Computed values

Formula	Space group	Case	expt.	Theory	Volume [A^3/atom]
monoclinic MgSnO$_{3}$ (magnesium metastannate)	P2$_{1}$/m	+3% biaxial strain in the (001) plane	-	r²SCAN+D3(BJ)	14.1
cubic rhenium(VI) oxide	Pm$\bar{3}$m	at 12 GPa	ReO3 (Pm-3m) at ambient pressure: volume = 13.02 Å³/atom (diffraction)	r²SCAN	12.6
rhombohedral InGa$_{3}$P$_{3}$As	R3m	-0.5% biaxial strain in the (0001) plane	-	HSE06	22.1
tetragonal YRh$_{2}$NiB	P4/mmm	-2% uniaxial strain along [100]	-	r²SCAN	13.8
CuPt-ordered GaAlAs$_{2}$	R3m	-	-	PBEsol	22.8
CdHgTe2	P-4m2	2 + 2 superlattice	-	r²SCAN	35.4
TiMoSi4	F222	-	-	rev-vdW-DF2	13.9
BaSr3Au4Sb4	C2/m	-	-	HSE06	29.0